cesium hexafluoroosmate(V) (CsOsF₆) in R3̄m, No. 166, on the lattice of FrOsF6 / r2SCAN / largest spin moment on one atom 1.678 μB
wolframite-type nickel molybdate / HSEsol (remark: not the ground state) / largest spin moment on one atom 1.723 μB [observed: NiMoO4 (C2/m): ordered moment = 1.45 μB (for Ni, 1.5 K, neutron powder diffraction)]
O₃TiV in R3c, No. 161 / PBEsol+SOC (remark: not the ground state) / largest spin moment on one atom 1.967 μB / largest orbital moment on one atom, in size 0.039 μB
chromium(III) fluoride (CrF₃) in R3̄c, No. 167 / r2SCAN+SOC / largest spin moment on one atom 2.847 μB / largest orbital moment on one atom, in size 0.026 μB [observed: ordered moment = 3 μB (for Cr, 4.2 K)]